r²SCAN+D3(BJ)-ATM run on orthorhombic Ba4AsCl5 (No. 71) finished: calculated band gap = 1.82 eV
HSE12+SOC run on orthorhombic MnNb5 (No. 65) (remark: doubtful: it relaxed to a cell whose proportions differ from the given one's by over 8%) finished: calculated band gap = 0.00 eV
HSE06 hybrid DFT run on WRh2 (Cmcm) finished: calculated band gap = 0.00 eV
HSEsol run on tetragonal Ga2ZnSc3 (No. 123) finished: calculated band gap = 0.00 eV
HSE06 hybrid DFT run on TiAl (P63/mmc) finished: calculated band gap = 0.00 eV; vs experimental value: TiAl (P4/mmm): band gap = 0 eV (metallic, no gap)
M06-SX run on monoclinic ZnCaTeO5 (No. 15) finished: calculated band gap = 4.38 eV
evGW0@r²SCAN run on monoclinic Al2ScYN4 (No. 10), +2.4% equibiaxial strain in (001) finished: calculated band gap = 1.72 eV
LDA (VWN) run on monoclinic P (No. 10), +1% axial strain along [010] at fixed cross-section finished: calculated band gap = 0.00 eV; vs experimental value: unstrained P (black phosphorus, orthorhombic, Cmce): band gap = 0.34 eV (direct, bulk, approximate)
MGGAC run on trigonal AlLiRb2F6 (No. 164) finished: calculated band gap = 8.57 eV
r2SCAN meta-GGA run on monoclinic ordered In0.25Ga0.75P (No. 6), under 3 GPa finished: calculated band gap = 1.51 eV
HSE06 hybrid DFT run on tetragonal Cr2AgScO8 (No. 119), under 5 GPa finished: calculated band gap = 1.81 eV
DFT (PBEsol) run on cubic Ni3MnS4 (No. 215), -0.75% equibiaxial strain in (110) finished: calculated band gap = 0.00 eV